First-principles data

- magnesium germanium nitride (R3̄m, #166), +3% equibiaxial strain in (0001): GW (G₀W₀@PBE) calculated E_gap 3.01 eV; vs experiment: MgGeN2 (Pna21): band gap 4.28 eV (film, optical transmittance)
- LuRu₂Si₂ (I4/mmm, #139), lattice fixed to that of LaRu₂Si₂: DFT (PBE) calculated E_gap 0.00 eV
- magnesium telluride (Fm3̄m, #225): DFT (PBE) calculated E_gap 0.37 eV; vs experiment: MgTe (zincblende, F-43m): band gap 3.4 eV (direct, low temperature)
- wurtzite aluminum antimonide (P6₃mc, #186): DFT (PBEsol) calculated E_gap 0.96 eV; vs experiment: AlSb (sphalerite, F-43m): band gap 1.6 eV (298 K)
- ordered NaBr₀.₅Cl₀.₅ (P4/mmm, #123): HSE06@PBE calculated E_gap 5.81 eV
- O3-LCO, -0.75% equibiaxial strain in (0001): DFT (PBEsol) calculated E_gap 1.00 eV
- defect chalcopyrite zinc gallium telluride (I4̄, #82), lattice fixed to that of CdGa₂Te₄: HSE06@PBE calculated E_gap 1.70 eV; vs experiment: unstrained ZnGa2Te4 (defect chalcopyrite, I-4): band gap 1.35 eV (298 K, structure assignment uncertain)
- delafossite copper scandium oxide (R3̄m, #166): PBE0 calculated E_gap 4.35 eV; vs experiment: optical gap 3.88 eV (3-layer polytype, powder, UV-vis absorption spectra)
- cubic antiperovskite K₃BrO: PBEsol+SOC calculated E_gap 0.90 eV
- zinc-blende AlP (F-43m): r2SCAN meta-GGA calculated E_gap 1.91 eV; vs experiment: band gap 2.45 eV (300 K)
- ordered Cd₀.₇₅Zn₀.₂₅S (P4̄m2, #115): r²SCAN+D3(BJ) calculated E_gap 1.73 eV
- zinc-blende ZnSe (F-43m), +1% uniaxial strain along [111]: HSE06@PBE calculated E_gap 2.34 eV; vs experiment: unstrained ZnSe (F-43m): band gap 2.82 eV
- ordered Sc₀.₅Al₀.₅N (P3m1, #156): DFT-LDA calculated E_gap 3.27 eV
- LaAl₂Sb₂ (P3̄m1, #164): DFT (PBEsol) calculated E_gap 0.00 eV
- GaAl₂As₃ (P3m1, #156): HSE06@PBE calculated E_gap 1.89 eV
- antifluorite lithium selenide, pressurized to 6 GPa: HSE06@PBE calculated E_gap 3.66 eV
- hexagonal InGaO₃: HSE06@PBE calculated E_gap 3.15 eV; vs experiment: InGaO3 (β-Ga2O3 type, C2/m): band gap 3.3 eV (approximate)
- YInN₂ (R3̄m, #166), lattice fixed to that of ScInN₂: r2SCAN meta-GGA calculated E_gap 1.44 eV
- rock-salt strontium sulphide: PBE+SOC calculated E_gap 2.39 eV; vs experiment: band gap 4.1 eV (298 K)
- B3 zinc(II) oxide, -2% equibiaxial strain in (111): DFT (PBEsol) calculated E_gap 0.61 eV; vs experiment: unstrained ZnO (zinc blende, F-43m): band gap 3.27 eV
- tetragonal rutile stannic oxide: PBE+SOC calculated E_gap 0.95 eV; vs experiment: band gap 3.6 eV (bulk)
- wurtzite CdTe (P63mc), at 1.5 GPa: HSE06@PBE calculated E_gap 1.50 eV; vs experiment: CdTe (P63mc): band gap 1.47 eV (film, UV-Vis absorption)
- B₃N₂As (I4̄m2, #119): GFN1-xTB (tight binding) calculated E_gap 3.18 eV
- triniobium aluminide (Immm, #71), lattice fixed to that of Mo₃Al: LAK calculated E_gap 0.00 eV; vs experiment: unstrained Nb3Al (Pm-3n): band gap 0 eV (a metal, no gap)
- barium nitride hydride (R3̄m, #166), +1% equibiaxial strain in (0001): HSE06@PBE calculated E_gap 2.02 eV
- BaMg₂P₂ (P3̄m1, #164): PBE0@PBE calculated E_gap 2.45 eV
- NbSiC₂ (P3m1, #156): DFT (PBEsol) calculated E_gap 0.00 eV
- InBN₂ (P4̄m2, #115), +1% equibiaxial strain in (110), other strain components zero: GW (G₀W₀@PBE) calculated E_gap 1.43 eV
- Al2BAs3 (P3m1), +3.6% shear strain between [1-100] and [0001]: GW (G₀W₀@PBE) calculated E_gap 1.02 eV
- B3 aluminum arsenide, ε_[001] = +4.5%, uniaxial: GW (G₀W₀@PBE) calculated E_gap 1.83 eV; vs experiment: unstrained AlAs (F-43m): band gap 2.16 eV (298 K)
- GaAl₂P₂Sb (Cm, #8): HSE06@PBE calculated E_gap 1.40 eV
- fcc Ir (Fm-3m): optB86b-vdW calculated E_gap 0.00 eV; vs experiment: band gap 0 eV (a metal, no gap)